DFT results

We ran r²SCAN on Mn3In2Te3O18 [R32] and found that its formation energy is -1.50 eV/atom.

When a (100) slab of Ca2B2S5 [C2/c] is calculated with r²SCAN, the ionization energy is 5.73 eV.

When Cu3PSe4 [I-42m] is calculated with r²SCAN, the volume per atom is 20.4 Å3/atom. As measured, Cu3PSe4 (Pmn21) has a volume of 20.45 Å³/atom (diffraction).

When the (0001) surface of Bi3Te4 [R-3m] is calculated with r2SCAN+rVV10, the surface energy per unit area is 0.17 J m-2.